Q: What does PBEsol give for VSn2MoO8 (space group Imm2)?
A: The formation energy is -1.93 eV atom⁻¹.

Task: estimate the PBEsol result for baddeleyite (zirconia) (remark: doubtful: it includes the strain energy of another functional's geometry).
Answer: formation energy -3.56 eV atom⁻¹
Measurements on it find a formation enthalpy of -1080 kJ/mol (monoclinic, 298 K).

Q: What does BLYP give for orthorhombic tungsten diphosphide?
A: The formation energy is -0.23 eV atom⁻¹.

Task: estimate the MACE-MPA-0 (machine-learned potential) result for tetragonal sodium lanthanum oxide (NaLaO2) (space group #141).
Answer: formation energy -2.83 eV atom⁻¹

Q: What does r²SCAN give for monoclinic In3Ga3As5P (space group #8) (remark: doubtful: it includes the strain energy of another functional's geometry)?
A: The formation energy is -0.39 eV atom⁻¹.

Q: What does PBE+D3(BJ) give for monoclinic Hf4ZrSe10 (space group #12)?
A: The formation energy is -1.34 eV atom⁻¹.

Task: estimate the PBEsol result for a freestanding sheet of ZrTiTe2P.
Answer: formation energy -1.02 eV atom⁻¹

Task: estimate the SevenNet-0 (machine-learned potential) result for Rb2HfI6 (space group Fm-3m).
Answer: formation energy -1.37 eV atom⁻¹

Task: estimate the MACE-MPA-0 (machine-learned potential) result for monoclinic Ge3Sn3N8 (space group #5).
Answer: formation energy 0.12 eV atom⁻¹

Q: What does PBE give for cubic titanium monosilicide (TiSi) (space group #225)?
A: The formation energy is -0.44 eV atom⁻¹.
In experiments on TiSi (orthorhombic, Pnma), the formation enthalpy is -39.2 kcal/mol.

Task: estimate the LDA result for cubic Li4Zn4As3P (space group #215).
Answer: formation energy -0.54 eV atom⁻¹

Q: What does MACE-MPA-0 (machine-learned potential) give for rhombohedral Pb2HfTiO6 (space group #160)?
A: The formation energy is -2.59 eV atom⁻¹.

Task: estimate the r²SCAN result for monoclinic CoPtNi2Si4 (space group #6).
Answer: formation energy -0.52 eV atom⁻¹

Task: estimate the TPSS result for Zr4TiCN4 (space group Immm) (remark: doubtful: it includes the strain energy of another functional's geometry).
Answer: formation energy -1.67 eV atom⁻¹

Task: estimate the PBE result for C54-titanium disilicide.
Answer: formation energy -0.53 eV atom⁻¹
Experimentally, it has a formation enthalpy of -42.9 kcal/mol (298 K).

Q: What does BLYP give for rhombohedral Sb2STe2 (space group #160) (remark: doubtful: it includes the strain energy of another functional's geometry)?
A: The formation energy is 0.01 eV atom⁻¹.

Q: What does MACE-MPA-0 (machine-learned potential) give for Hf2Zr2TaNbN6 (space group Amm2)?
A: The formation energy is -1.51 eV atom⁻¹.

Task: estimate the PET-OMat-S (machine-learned potential) result for InAlPAs (space group Pmm2).
Answer: formation energy -0.38 eV atom⁻¹

Task: estimate the SevenNet-l3i5 (machine-learned potential) result for Ge5Si9 (space group Imm2).
Answer: formation energy 0.01 eV atom⁻¹

Task: estimate the WC result for trigonal Ba3HfTi2O9 (space group #164) (remark: doubtful: it includes the strain energy of another functional's geometry).
Answer: formation energy -3.26 eV atom⁻¹

Q: What does r²SCAN give for Pb8SSe3Te4 (space group C2/m) (remark: doubtful: it includes the strain energy of another functional's geometry)?
A: The formation energy is -0.58 eV atom⁻¹.

Task: estimate the RPBE result for monoclinic zirconium titanate (ZrTiO4) (space group #4) (remark: doubtful: it includes the strain energy of another functional's geometry).
Answer: formation energy -3.04 eV atom⁻¹
Measurements on ZrTiO4 (orthorhombic alpha-PbO2 type, disordered, Pbcn) find a formation enthalpy of -2015 kJ/mol (powder, 298 K, oxide-melt solution calorimetry with tabulated oxide enthalpies).

Q: What does r²SCAN give for CdZnSiS4 (space group Imma)?
A: The formation energy is -0.64 eV atom⁻¹.

Task: estimate the MACE-MPA-0 (machine-learned potential) result for rock-salt indium nitride (space group #225).
Answer: formation energy 0.25 eV atom⁻¹
When InN (P63mc) is measured, the formation enthalpy is -4.8 kcal/mol (298 K).